First-principles data

Formula  Space group  Case  experiment  Functional  Remark  Result
PtCu3  C2/m  -  PtCu3 (disordered fcc (A1), Fm-3m): band gap = 0 eV (metallic, no gap)  PBEsol+SOC  -  computed band gap 0.00 eV
HfZr6TiN8  P2/m, monoclinic  -  -  SevenNet-l3i5 (machine-learned potential)  -  bulk modulus K 243 GPa
rutile SnO2  P4_2/mnm, tetragonal  -  band gap = 3.5 eV (n-type electrode)  HSE  -  computed band gap 2.66 eV
NaScW2O8  I-4  -  -  GGA-PBEsol  doubtful: it includes the strain energy of another functional's geometry  E_form -2.47 eV/atom
NbMoSe4  -  two-dimensional (2D) nanosheet, +1.6% biaxial strain in its plane  -  GGA-PBEsol  -  mean nearest-neighbor separation 2.547 angstrom; vertical distance between the top and bottom atoms 3.322 angstrom; minimum distance from Mo to its nearest neighbors 2.539 angstrom; d_max from Mo to its first coordination shell 2.547 angstrom
Cu2O  Pn-3m, cubic  -  volume = 12.97 Å³/atom (diffraction)  vdW-DF  -  volume per atom 14.1 Å^3/atom
BiCrO3  R32, rhombohedral  -2% uniaxial strain along [0001]  unstrained BiCrO3 (C2/c): saturation moment per atom = 0.01 μB (in a saturating field, approximate weak net moment of antiferromagnet, below 120 K)  PBE0  -  magnetization M 0.60 μ_B/atom
SiSn  R3m, rhombohedral  -1.5% biaxial strain in the (0001) plane, other dimensions held  -  GGA-PBEsol  -  near-Fermi-level density of states (DOS, window half-width ≈ 0.2 eV) 0.148 states/eV per atom; average in-plane stress (σxx + σyy)/2 (tensile > 0) -2.209 GPa
beta-tridymite SiO2  P6_3/mmc, hexagonal  +3% shear strain between [1-100] and [11-20]  -  GGA-PBEsol  -  mean nearest-neighbor separation 1.609 angstrom; minimum distance from O to its nearest neighbors 1.606 angstrom; d_max from O to its first coordination shell 1.614 angstrom
YLuAl2O6  I-42m, tetragonal  on the lattice of LaLuAl2O6  -  GGA-PBE  -  computed Eg^dir 3.721 eV
MgCd2ZnS4  P3m1  -  -  GGA-PBEsol  -  E_form -0.85 eV/atom
WMoS4  -  two-dimensional (2D) nanosheet  -  GFN1-xTB (tight binding)  without LO-TO splitting  top zone-centre optical mode 433 cm⁻¹